DFT results

Bi5SbTe9, ultrathin sheet, -1% biaxial strain in its plane
functional: PBEsol+D3(BJ)
effective mass of electrons: 0.10 mₑ

Hf3Zr3Al6C10 [No. 164], -2% uniaxial strain along [0001]
functional: GGA-PBEsol
avg. transverse strain εT: 0.380 %

Ga4N3P [Pmm2]
functional: GFN1-xTB (tight binding)
remark: doubtful: it relaxed to a cell whose proportions differ from the given one's by over 8%
V/N: 16.5 Å³ per atom

TiSeN2S [No. 119]
functional: GGA-PBEsol
formation energy: -0.04 eV atom⁻¹

ordered Sc0.25Al0.75N [No. 221]
functional: DFT-LDA
computed minimum direct band gap: 1.873 eV

MgZn2O3 [No. 156], at 12 GPa
functional: GW (G₀W₀@PBE)
computed band-gap energy: 2.98 eV
lab value: MgZn2O3 (alloy, P63mc): band gap 3.99 eV (film, optical transmission)

Ru2BSb [No. 4]
functional: GGA-PBE
V/N: 15.3 Å³ per atom

ordered Hf0.5Ti0.5Ge [No. 51], -3.6% uniaxial strain along [001]
functional: GGA-PBEsol
longest Ti bond length in the first coordination shell: 2.990 Å
avg. transverse strain εT: 0.998 %

tetragonal BaNi2As2, +1% uniaxial strain along [001]
functional: MACE-MPA-0 (machine-learned potential)
ΔE vs. the undeformed cell: 0.229 meV/atom
stress along the uniaxial loading direction (positive for tension): 0.346 GPa

Pb3Hg3S2Se4 [No. 99]
functional: SCAN
remark: doubtful
N(E) within ~0.4 eV of EF: 0.201 states/eV per atom

Na3TaSe4 [No. 217]
functional: GW (G₀W₀@PBEsol)
computed band-gap energy: 2.84 eV

Ba2InNbO6 [No. 123], +0.5% biaxial strain in the (001) plane
functional: vdW-DF2
computed band-gap energy: 0.33 eV

KAsF6 [No. 148]
functional: GGA-PBEsol
remark: without LO-TO splitting
highest Γ-point phonon frequency: 664 1/cm
lab value: highest zone-centre phonon 703 cm⁻¹ (powder, infrared absorption)

K2O6IBr [No. 8]
functional: GGA-PBEsol
remark: doubtful
formation energy: -0.93 eV atom⁻¹

CuPt-ordered InGaAs2 [R3m], +3.6% biaxial strain in the (0001) plane, other dimensions held
functional: RPBE
remark: doubtful: the gap is so narrow that the bands may be crossed or inverted
computed band-gap energy: 0.10 eV
lab value: Ga0.5In0.5As (alloy): band gap 0.8 eV (polycrystal, 100 K, direct, n = 5e16 to 2.5e18 cm-3, photoconductivity)

ordered AlP0.6As0.4 [No. 119]
functional: PET-OMat-S+D3(BJ) (machine-learned potential)
bulk modulus B0: 82 GPa

wurtzite ZnSe, -2.4% biaxial strain in the (10-10) plane
functional: PBEsol+D3
lowest optical-branch frequency at the BZ center (negative for an imaginary mode): 43.59 1/cm

HfZrNb3N5 [No. 44]
functional: GGA-PBE
V/N: 11.2 Å³ per atom

Sn4S2TeSe [No. 6]
functional: DFT-LDA
effective mass of electrons: 0.34 mₑ

MoC [No. 129], at 10 GPa
functional: RPBE
computed band-gap energy: 0.00 eV
lab value: MoC (NaCl type, Fm-3m) at ambient pressure: band gap 0 eV (a metal, no gap)

CoNi5O6 [No. 164], +2.4% biaxial strain in the (0001) plane
functional: rigid-ion Morse (force field)
V/N: 9.5 Å³ per atom

Co3NiSi8 [C2/m]
functional: DFT-LDA
N(E) within ~0.4 eV of EF: 0.282 states/eV per atom

cubic GaSb, +3% biaxial strain in the (001) plane
functional: SevenNet-0 (machine-learned potential)
ΔE vs. the undeformed cell: 8.601 meV/atom
average in-plane stress (tensile positive): 1.470 GPa

ScAlGa2O6 [Cm]
functional: GGA-PBEsol
effective mass of electrons: 0.34 mₑ